{"compound": "K3Cl2I (11-20) surface", "space_group": "P-3m1, No. 164", "system": "9.2 Å thick", "method": "r2SCAN+D3(BJ)", "ionization potential [eV]": 5.5}
{"compound": "Ag2Cu3 (100) surface", "space_group": "P4/mmm, No. 123", "system": "9.7 Å thick", "method": "HSE06", "theoretical E_gap [eV]": 0.0}
{"compound": "HfTi3C2Si2", "space_group": "Pm, No. 6", "system": "neutral Ti-site vacancy (site 3 of 3), 32-atom supercell", "method": "r²SCAN", "mean outward relaxation of the nearest neighbours around the defect [Å]": 0.084, "largest host-atom relaxation distance [Å]": 0.288}
{"compound": "Y3Mn2Ge7", "space_group": "P2/m, No. 10", "system": "neutral Ge on the Mn site, supercell size: 24 atoms, reference: pure elements", "method": "r²SCAN", "defect formation enthalpy ΔH_f [eV]": 1.6}
{"compound": "Mn3B2", "space_group": "P4/mbm, No. 127", "system": "neutral Mn-site vacancy (4-fold site), supercell size: 40 atoms, chemical potential limit: Mn-rich", "method": "r²SCAN", "defect formation enthalpy ΔH_f [eV]": 1.9}
{"compound": "BaMgBi2O5", "space_group": "Immm, No. 71", "method": "r²SCAN", "volume [Å³/atom]": 15}
{"compound": "La8Bi2AsP3Te2", "space_group": "C2/m", "method": "PBEsol", "formation energy from the elements [eV atom⁻¹]": -1.5}
{"compound": "InGa4P2Sb3", "space_group": "Cm, No. 8", "system": "Si replacing Ga (next to 1 P and 3 Sb), 1/12 substitution", "method": "LDA", "average DOS within approximately ±0.4 eV of the Fermi level [states/eV per atom]": 0.183}
{"compound": "ZrTiSi4", "space_group": "P-1", "system": "(010) surface, 10.0 Å film", "method": "HSEsol", "theoretical E_gap [eV]": 0.0}
{"compound": "NaAlSe2", "space_group": "I-42d, No. 122", "method": "PBEsol", "highest zone-center phonon frequency of the computed cell [cm-1]": 377.5}
{"compound": "TiCoSi (010) surface", "space_group": "P21/m, No. 11", "system": "5.5 Å thick", "method": "PBEsol", "average DOS within approximately ±0.2 eV of the Fermi level [states/eV per atom]": 1.005}
{"compound": "TiWMo2Si8", "space_group": "P4/mmm", "system": "Fe substituting for Mo, 1 in 8", "method": "PBEsol", "energy of substitution [eV]": 1.2}
{"compound": "PtPd3Bi8", "space_group": "R-3, No. 148", "system": "neutral Pt on the Bi site (next to 1 Bi and 3 Pd), supercell size: 24 atoms, reference: pure elements", "method": "HSE06", "remark": "doubtful: it includes the strain energy of another functional's geometry", "defect formation enthalpy ΔH_f [eV]": 1.2}
{"compound": "Rh2Pd7", "space_group": "P-31m, No. 162", "method": "PET-MAD-S 1.6 (machine-learned potential)", "elastic stiffness coefficient c44 [GPa]": 50.42, "ν_H": 0.370, "longitudinal sound velocity v_l (polycrystalline) [km/s]": 4.845, "transverse elastic wave velocity in the polycrystal [km/s]": 2.199, "Debye temperature from elastic wave velocities [K]": 302.1}
{"compound": "Lu2ScAlO6", "space_group": "R3, No. 146", "system": "neutral Lu-site vacancy (site 1 of 2), 40-atom supercell", "method": "LDA", "net magnetic moment of the simulation cell (spin only) [Bohr magnetons]": 3, "largest local magnetic moment (spin contribution) [Bohr magnetons]": 0.257}
{"compound": "ZrTiPd2Cu2Al2", "space_group": "P-4m2, No. 115", "system": "Sc replacing Ti, 1/4 substitution", "method": "PET-MAD-S 1.6 (machine-learned potential)", "energy of substitution [eV]": -0.5}
{"compound": "greenockite (CdS)", "system": "Fe replacing Cd, 1/18 substitution", "method": "r2SCAN+rVV10", "net magnetic moment of the simulation cell (spin only) [Bohr magnetons]": 4, "largest local magnetic moment (spin contribution) [Bohr magnetons]": 3.445}
{"compound": "KCuTe (11-20) surface", "space_group": "P-6m2, No. 187", "system": "11.0 Å thick", "method": "HISS", "theoretical E_gap [eV]": 2.4}
{"compound": "ThSi2-type YSi2", "space_group": "I41/amd, No. 141", "system": "Pb replacing Si, 1/20 substitution", "method": "OFR2", "remark": "doubtful: it includes the strain energy of another functional's geometry", "energy of substitution [eV]": 1.4}
{"compound": "CaMn2Bi2", "space_group": "P21/m, No. 11", "method": "PBEsol", "remark": "not the ground state", "average DOS within approximately ±0.2 eV of the Fermi level [states/eV per atom]": 0.673, "electron spin polarization in an energy window around E_F [%]": -14.46, "largest local magnetic moment (spin contribution) [Bohr magnetons]": 3.499, "expt.": "CaMn2Bi2 (trigonal CaAl2Si2-type, P-3m1): ordered moment = 3.85 μB (for Mn, neutron diffraction)"}
{"compound": "Zn3Al2Se6", "space_group": "R3, No. 146", "method": "PBEsol", "G_Hill [GPa]": 24.25, "Hill Young's modulus E_H [GPa]": 61.58, "elastic stiffness coefficient c11 [GPa]": 74.06, "elastic stiffness coefficient c12 [GPa]": 29.63}
{"compound": "Ti2AlC", "space_group": "R3m, No. 160", "system": "neutral Al on the Ti site (site 1 of 2), supercell size: 64 atoms, reference: pure elements", "method": "PBEsol", "defect formation enthalpy ΔH_f [eV]": 1.9}
{"compound": "La3BiS2", "space_group": "P-3m1", "method": "vdW-DF-C09", "average DOS within approximately ±0.2 eV of the Fermi level [states/eV per atom]": 0.481}
{"compound": "TaIr", "space_group": "I41/amd, No. 141", "system": "Ti replacing Ta, 1/18 substitution", "method": "PET-OMAD-S (machine-learned potential)", "energy of substitution [eV]": -0.6}
{"compound": "tetragonal SrHfO3", "space_group": "I4/mcm", "system": "Ti substituting for Sr, 1 in 8", "method": "vdW-DF-C09", "remark": "doubtful: it includes the strain energy of another functional's geometry", "energy of substitution [eV]": 4.7}
{"compound": "Y4BSe2S", "space_group": "Cmmm, No. 65", "method": "LDA", "average DOS within approximately ±0.4 eV of the Fermi level [states/eV per atom]": 0.313}
{"compound": "Pb2CdSe2Te (010) surface", "space_group": "Immm, No. 71", "system": "6.1 Å thick", "method": "PBEsol", "electron affinity [eV]": 4.0}
{"compound": "Y3Te2S2 (001) surface", "space_group": "C2/m, No. 12", "system": "14.4 Å thick", "method": "HSE06", "electron work function [eV]": 4.0}
{"compound": "Sr4Ir2Cd3In", "space_group": "Cm, No. 8", "method": "r²SCAN", "volume [Å³/atom]": 29}
{"compound": "La2Sb (001) surface", "space_group": "P4/nmm, No. 129", "system": "9.0 Å thick", "method": "r²SCAN", "surface energy γ [J m-2]": 0.7}
{"compound": "HgZn2SSe2", "space_group": "P1", "method": "HSE06", "G_Hill [GPa]": 25.34, "Hill Young's modulus E_H [GPa]": 66.78, "ν_H": 0.318, "longitudinal sound velocity v_l (polycrystalline) [km/s]": 3.963, "transverse elastic wave velocity in the polycrystal [km/s]": 2.048, "Debye temperature from elastic wave velocities [K]": 237.0}
{"compound": "Sr2Pt4Ga3Si", "space_group": "C222, No. 21", "system": "Zn replacing Ga (4-fold site), 1/9 substitution", "method": "r²SCAN", "energy of substitution [eV]": 0.3}